Simulation summary

HfFeIrTl in F-43m was studied in HSE06 (remark: doubtful), where its calculated band gap equals 0.4 eV.
Within HSE06, WVSi₄ in P4/nmm is found to have a calculated band gap of 0.0 eV.
B-ditantalum pentoxide was studied in PBEsol, where its volume equals 12 Å³/atom. As measured, Ta2O5 (Pmmm) has a volume of 12.73 Å³/atom (diffraction).
Within optB88-vdW, cuprite (red copper oxide) is found to have a lowest optical phonon at the zone centre (negative if imaginary) of 74.61 cm⁻¹.